formula; space group; case; functional; remark; computed electronic band gap [eV]; experiment
Zr2S3Te; P3m1, no. 156; -; TPSS; -; 0.00; -
AlIn3NSb3; Amm2, no. 38; applied [010]–[001] shear of +3%; HSE06 hybrid DFT; -; 0.00; -
Zn4CdO5; I4/mmm, no. 139; -; r2SCAN meta-GGA; -; 0.55; -
SiP (silicon phosphide); R3m, no. 160; -; HISS; -; 1.15; SiP (Cmc21): band gap 1.71 eV
GaMn2Ti; Fm-3m, no. 225; -; OFR2; doubtful; 0.00; -
Al2GaInN4; I-42m, no. 121; (001) in-plane biaxial strain of +2.4%; PBEsol+D3(BJ); -; 1.82; -
HgZn3Se4; P3m1; on the lattice of HgZn3S4; DFT-LDA; -; 0.59; -
InPtPdTi; F-43m, no. 216; -; DFT (PBEsol); -; 0.00; -
LiZnSBr; P3m1; -; HSE06 hybrid DFT; -; 3.60; -
WSc6O12; R-3, no. 148; -; r2SCAN+rVV10; -; 3.62; -
Ba2Mg2Al; C2/m; -; r2SCAN+SOC; -; 0.00; -
TiYB4; P6/mmm, no. 191; with the lattice vectors of YZrB4; HSE12; -; 0.00; -
CaIr2SiGe; I4mm; -1% biaxial strain in the (100) plane; DFT-LDA; -; 0.00; -
HP3-silicon disulfide; -; -; HSEsol; -; 4.10; -
LiPdZr; Fmm2, no. 42; -; HSE06 hybrid DFT; -; 0.00; -
AlPt2MgSr; I-4m2, no. 119; -; r2SCAN meta-GGA; -; 0.00; -
MoZrS4; Pmmn, no. 59; uniaxial strain ε = +1.2% along [100]; OFR2; -; 0.00; -
CsH2I; Pmmn, no. 59; (001) in-plane biaxial strain of +2.4%; evGW@r2SCAN; -; 7.85; -
Zn3CdS3Te; P3m1, no. 156; pressurized to 1 GPa; HSE06 hybrid DFT; -; 1.15; -
defect chalcopyrite manganese gallium selenide; -; (001) in-plane biaxial strain of -1.2%; B3LYP; -; 2.54; unstrained MnGa2Se4 (defective chalcopyrite, I-4): band gap 2.67 eV (single crystal, 0 K, temperature-dependent optical absorption)
TiHf2S6; P-3m1, no. 164; (0001) in-plane biaxial strain of -1%; rev-vdW-DF2; -; 0.40; -
ZrHfSi; P4/nmm, no. 129; -; HSE06 hybrid DFT; -; 0.00; -
WCuS4; P2/c, no. 13; -; HSE06 hybrid DFT; -; 0.00; -
Ge2SnS2Te; P3m1, no. 156; -; r2SCAN meta-GGA; doubtful: it relaxed to a cell whose proportions differ from the given one's by over 8%; 0.43; -